DFT results

Q: What does HSEsol give for Sc₂SbS (Pmmn, No. 59)?
A: The calculated VBM–CBM gap is 0.00 eV.

Q: What does DFT-HSE06 give for CdZn₅ (P6̄2m, No. 189)?
A: The calculated VBM–CBM gap is 0.00 eV.

Task: estimate the AM05 result for FeGe₂ (P4/mmm, No. 123) (ferromagnetically ordered).
Answer: calculated VBM–CBM gap 0.00 eV
When FeGe2 (I4/mcm) is measured, the band gap is 0 eV (metallic, no gap).

Q: What does DFT-HSE06 give for Ba₂HfNbSe₆ (P4/mmm, No. 123)?
A: The calculated VBM–CBM gap is 0.00 eV.

Task: estimate the DFT-HSE06 result for RaSb₂O₆ (P3̄1m, No. 162).
Answer: calculated VBM–CBM gap 4.61 eV

Q: What does EV93 give for Cu₄Ge₂TeSSe₄ (Cm, No. 8) ((010) plane strained biaxially by -1%)?
A: The calculated VBM–CBM gap is 0.24 eV.

Q: What does SOGGA11 give for Ba₂SnBi₂ (Cmc2₁, No. 36) (remark: doubtful: the gap is so narrow that the bands may be crossed or inverted)?
A: The calculated VBM–CBM gap is 0.02 eV.

Task: estimate the B1WC result for Cs₃NaTe₄ (Immm, No. 71).
Answer: calculated VBM–CBM gap 1.19 eV